DFT results

We ran OFR2 on iridium-site platinum (Pt_Ir) in Ta₃Ir intermetallic (space group Pm3̄n, No. 223) (sublattice concentration 1/8) (remark: doubtful: it includes the strain energy of another functional's geometry) and found that its energy of substitution is 0.2 eV. When AlSn5Ge8Te14 (space group P1) (close pair) is calculated with DFT-HSE06 (remark: doubtful: it includes the strain energy of another functional's geometry), the pair interaction energy E_int (negative values indicate attraction) is -0.159 eV. We ran DFT-r2SCAN on La₄Pt₃Au intermetallic (space group Pmm2, No. 25) and found that its a is 3.999 Å, its lattice parameter b is 4.602 Å and its unit-cell parameter c is 11.25 Å. We ran SOGGA11 on a neutral palladium vacancy defect (v_Pd) (site 7 of 7) in Pt₃Pd₁₃ intermetallic (space group Amm2, No. 38) (cell size N_atoms = 32) and found that its average DOS within approximately ±0.4 eV of the Fermi level is 1.651 states/eV per atom. When A15 Mo₃Ir is calculated with AM05, the average DOS within approximately ±0.4 eV of the Fermi level is 1.104 states/eV per atom. We ran DFT-r2SCAN on Ir2NiGe4 (space group C2/m) and found that its computed E_g is 0.0 eV. When a (10-11) film of Pt2Sn5 (about 8 Å thick, with Ge for the outermost Sn) is calculated with DFT-HSE06, the workfunction is 4.4 eV. When barium-site lanthanum (La_Ba) in Ba₂Ir₃O₉ (barium iridium oxide) (space group I23, No. 197) (sublattice concentration 1/4) is calculated with BEEF-vdW, the average DOS within approximately ±0.4 eV of the Fermi level is 0.670 states/eV per atom. We ran MACE-MPA-0 (machine-learned potential) on CeTi2O6 (space group P-31m) (remark: without LO-TO splitting) and found that its ω_max(Γ) is 667 cm⁻¹. We ran DFT-r2SCAN on the (010) face of Ti₆WIr₅ intermetallic (space group Cmmm, No. 65) (film 12.9 angstroms in thickness) and found that its average DOS within approximately ±0.2 eV of the Fermi level is 0.580 states/eV per atom. We ran HISS on Zr₃Pd₄ intermetallic (space group R3̄, No. 148) and found that its average DOS within approximately ±0.4 eV of the Fermi level is 0.470 states/eV per atom. We ran DD-r2SCANH on a neutral N vacancy (site 5 of 6) in K2CdN12 (space group C2/m) (45-atom cell) and found that its computed HOMO-LUMO gap is 3.323 eV, its total magnetic moment per cell is 1 μ_B and its maximum local spin moment is 0.246 μ_B. When neutral interstitial fluorine (Fᵢ) in TiPt₃Se₈ (titanium platinum selenide) (space group P3̄m1, No. 164) (cell size N_atoms = 36) is calculated with r2SCAN+D3(BJ), the displacement d_max of the most displaced host atom is 0.473 Å. Experiment gives MgSiN2 (Pna21) a band gap of 5.6 eV (X-ray emission and absorption). When beta-NaFeO2-type magnesium silicon nitride is calculated with GW (G0W0@r2SCAN), the computed largest gap near E_F is 5.975 eV and the computed HOMO-LUMO gap is 5.975 eV. We ran DFT-HSE06 on the (101̄0) face of Sc₄Pd₂AuGa intermetallic (space group R3̄m, No. 166) (film 4.0 angstroms in thickness) and found that its workfunction is 3.2 eV. When mercury-site gallium (Ga_Hg) in Rb₂HgO₂ (rubidium mercury oxide) (space group I4/mmm, No. 139) (sublattice concentration 1/9) is calculated with DFT-HSE06, the computed largest gap near E_F is 2.209 eV, the computed HOMO-LUMO gap is 0.848 eV, the total magnetic moment per cell is 1 μ_B and the maximum local spin moment is 0.126 μ_B. We ran r2SCAN+rVV10 on a neutral molybdenum vacancy defect (v_Mo) (site 2 of 2) in Mo₂Rh₃Co₃ intermetallic (space group P6̄m2, No. 187) (24 atoms per supercell, pure elements as reference) and found that its formation enthalpy is 2.3 eV. When the (100) Ba₂Sr₂P₂O surface (space group I4/mmm, No. 139) (film 4.8 angstroms in thickness) is calculated with SG4, the EA is 1.3 eV. We ran BEEF-vdW on Pd₆Ag₇Hg intermetallic (space group C2, No. 5) and found that its volume is 17 Å³/atom. We ran rVV10 on Bi substituting for Sb (site 1 of 3) in SbTe (space group P-3m1) (1 in 24) and found that its computed HOMO-LUMO gap is 0.000 eV. We ran DFT-r2SCAN on the (112̄0) face of KVSe₂ (potassium vanadium selenide) (space group P6₃/mmc, No. 194) (film 3.5 angstroms in thickness) and found that its net spin moment is 0.5 μB/atom. We ran DFT-r2SCAN on a neutral titanium vacancy defect (v_Ti) (site 3 of 3) in ZrTi₂N₃ (zirconium titanium nitride) (space group P3̄m1, No. 164) (48 atoms per supercell, pure elements as reference) and found that its formation enthalpy is 3.5 eV. When the (001) face of Mg₄Sn₃ intermetallic (space group Immm, No. 71) (film 11.3 angstroms in thickness) is calculated with DFT-r2SCAN, the computed E_g is 0.0 eV. We ran r2SCAN+SOC on manganese-site platinum (Pt_Mn) in MnAl (manganese aluminum) (space group Pm3̄m, No. 221) (25% Pt-doped) and found that its average DOS within approximately ±0.4 eV of the Fermi level is 0.434 states/eV per atom, its total magnetic moment per cell is 9.69 μ_B, its maximum local spin moment is 3.371 μ_B and its maximum on-site orbital magnetic moment (absolute value) is 0.014 μ_B. Experiment gives undoped SiO2 (amorphous) a band gap of 9.1 eV. When silicon-site gallium (Ga_Si) (site 1 of 2) in SiO₂ (silicon dioxide) (space group Ibam, No. 72) (sublattice concentration 1/18) is calculated with B1WC, the computed largest gap near E_F is 6.192 eV, the computed HOMO-LUMO gap is 0.657 eV, the total magnetic moment per cell is 1 μ_B and the maximum local spin moment is 0.171 μ_B. When germanium-site phosphorus (P_Ge) in Si₄C₃Ge (space group Amm2, No. 38) (sublattice concentration 1/4) is calculated with DFT-r2SCAN, the a is 3.249 Å, the lattice parameter b is 6.609 Å, the unit-cell parameter c is 9.304 Å, the average distance from the dopant site to its 4 nearest neighbors is 2.160 Å and the volume change per atom is -0.905 %. When FePd4Co3Pt (space group Cm) is calculated with DFT-HSE06, the computed E_g is 0.0 eV. When tellurium-site antimony (Sb_Te) (site 3 of 5) in W₄Se₃Te₅ (space group P3m1, No. 156) (sublattice concentration 1/15) is calculated with r2SCAN+rVV10, the energy of substitution is 1.2 eV. When Co₄NiAl₅ intermetallic (space group P4/mmm, No. 123) is calculated with HSEsol, the computed E_g is 0.0 eV. When cobalt-site vanadium in CoPt₃ intermetallic (space group Pm3̄m, No. 221) (sublattice concentration 1/8) is calculated with DFT-PBEsol (remark: doubtful), the average DOS within approximately ±0.4 eV of the Fermi level is 1.324 states/eV per atom, the DOS spin polarization near E_F is -41.01 %, the total magnetic moment per cell is 18.61 μ_B and the maximum local spin moment is 1.990 μ_B. We ran DFT (LDA) on a neutral silicon vacancy defect (v_Si) (site 2 of 3) in Ca₂TaPt₃Si₄ (calcium tantalum platinum silicide) (space group P4̄m2, No. 115) (cell size N_atoms = 40) and found that its average DOS within approximately ±0.4 eV of the Fermi level is 0.474 states/eV per atom. When V2O3 (R-3c) is measured, the volume is 9.88 Å³/atom (diffraction). When rhombohedral vanadium trioxide is calculated with DFT-r2SCAN, the volume is 10 Å³/atom.